We ran DFT-PBE on L12 Cu₃Zn (remark: doubtful) and found that its density of states within about 0.2 eV of the Fermi energy is 0.289 states/eV per atom.
When Au₄SnSb in R3 (at 6 GPa) is calculated with DFT-r2SCAN, the density of states within about 0.2 eV of the Fermi energy is 0.341 states/eV per atom.
When rutile germanium dioxide in P4₂/mnm is calculated with revPBE+D3, the average volume per atom is 9.9 A^3/atom. When it is measured, the volume is 9.26 Å³/atom (diffraction).
When Cs₂Ge₂Cl₃Br₃ in P4̄m2 is calculated with DFT-PBE, the crystal density is 3.803 g/cm^3, the average nearest-neighbour interatomic distance is 2.946 Å, the a-axis length is 5.494 Å, the lattice parameter c is 10.96 Å and the mean distance between the germanium site and the 6 closest atoms is 2.744 Å.
When Sn₃HfO₈ in Cmmm is calculated with SevenNet-0 (machine-learned potential), the formation enthalpy is -2.15 eV/atom.
We ran DFT-PBE on YLuSi₂O₇ in C2 (remark: doubtful: it includes the strain energy of another functional's geometry) and found that its formation enthalpy is -3.23 eV/atom.
We ran DFT-PBE on ZrSi₂N₄ in Cc and found that its crystal density is 4.393 g/cm^3, its average nearest-neighbour interatomic distance is 1.772 Å, its a-axis length is 6.266 Å, its unit-cell parameter b is 9.735 Å, its lattice parameter c is 5.745 Å and its cell angle beta (conventional cell) is 118.6 deg.
When GaVC₂ in P3m1 (+3% uniaxial strain along [0001]) is calculated with RPBE (remark: doubtful), the density of states within about 0.2 eV of the Fermi energy is 0.270 states/eV per atom.
We ran DFT-PBE on SrZnSe₂ in P3m1 (at 0.5 GPa) (remark: doubtful) and found that its hole eff. mass (directional harmonic avg.) is 2.005 m_0.
When Ag₂As₂S₃Te₃ in Cm (on the lattice of Ag2Sb2S3Te3) is calculated with LAK, the density of states within about 0.2 eV of the Fermi energy is 0.286 states/eV per atom.
We ran DFT-PBE on SnMoSe₄ in P2/m and found that its density of states within about 0.2 eV of the Fermi energy is 0.541 states/eV per atom.
We ran DFT-PBE on L21 CrFe₂Al (remark: doubtful: it includes the strain energy of another functional's geometry) and found that its formation enthalpy is -0.14 eV/atom.